DFT results

Ti5Fe3 [Cmmm]
functional: r2SCAN
remark: without LO-TO splitting
ω_max(Γ): 339 cm-1

phi-AgIn2 [I4/mcm], +0.75% uniaxial strain along [001]
functional: r2SCAN
volume: 22.5 Å3/atom
measured: unstrained AgIn2 (I4/mcm): volume 22.17 Å³/atom (diffraction)

Bi2O2Te [I4/mmm]
functional: HSE12s
calculated E_g: 0.27 eV

Hf3TiP4 [P-6m2], P-6m2 order with 50% unlike pairs
functional: TM
remark: doubtful: it includes the strain energy of another functional's geometry
formation energy: -1.33 eV per atom